{"compound": "alpha-magnesium sulfate", "system": "+0.8% uniaxial strain along [010]", "method": "DFT-PBEsol", "calculated band gap [eV]": 5.60}
{"compound": "Co1 Fe1 Mn1 Ni5", "space_group": "Pmmm, #47", "method": "DFT-PBE", "remark": "doubtful: it includes the strain energy of another functional's geometry", "energy of formation [eV per atom]": -0.08}
{"compound": "Cl3 Cs2 I3 Ni2", "space_group": "Cm, #8", "system": "spins alternating (001) planes", "method": "DFT (r2SCAN)", "largest spin moment on one atom [μB]": 1.499}
{"compound": "WMnS2Se2", "space_group": "P3m1", "method": "rev-vdW-DF2", "density of states within about 0.2 eV of the Fermi level [states/eV per atom]": 0.360, "spin polarisation near the Fermi level [%]": 77.23, "largest spin moment on one atom [μB]": 1.344}
{"compound": "Ni1 Ru3 Si4", "space_group": "R3, #146", "system": "on the lattice of Co3NiSi4", "method": "DFT-PBE", "density of states within about 0.2 eV of the Fermi level [states/eV per atom]": 0.609}
{"compound": "ReSSe", "space_group": "P-3m1", "method": "r2SCAN+rVV10", "remark": "doubtful: it includes the strain energy of another functional's geometry", "energy of formation [eV per atom]": -0.25}
{"compound": "Ag5 Hf1 Sn2", "space_group": "Pmm2, #25", "system": "+1% biaxial strain in the (100) plane", "method": "DFT (r2SCAN)", "longest distance from Hf to its first shell of neighbours [Å]": 3.326, "strain normal to the (100) plane [%]": -0.922}
{"compound": "Si4 Ta1 Ti1 Zr2", "space_group": "Pmm2, #25", "system": "+2.4% uniaxial strain along [010]", "method": "RPBE", "density of states within about 0.2 eV of the Fermi level [states/eV per atom]": 0.529}
{"compound": "In3 N8 Sc4 Y1", "space_group": "Pm, #6", "system": "-1.6% biaxial strain in the (001) plane", "method": "hybrid DFT (HSE06)", "calculated smallest direct gap [eV]": 1.983}
{"compound": "Co6 Ge2 Mg1 Si4", "space_group": "P3m1, #156", "system": "-2% biaxial strain in the (0001) plane", "method": "DFT-PBEsol", "strain normal to the (0001) plane [%]": 0.898}
{"compound": "rock-salt lead selenide", "space_group": "Fm-3m, #225", "system": "-3% uniaxial strain along [111], other dimensions held", "method": "GFN1-xTB (tight binding)", "energy relative to the unstrained cell [meV/atom]": 8.943, "uniaxial stress, positive in tension [GPa]": -3.730}
{"compound": "Ge1 Si1", "space_group": "Amm2, #38", "system": "+1.2% biaxial strain in the (100) plane", "method": "DFT-PBE", "remark": "without LO-TO splitting", "top optical phonon [cm⁻¹]": 442, "expt.": "Si0.5Ge0.5 (diamond-type random alloy, Fd-3m): highest zone-centre phonon = 490 cm⁻¹ (film, 300 K, Raman scattering)"}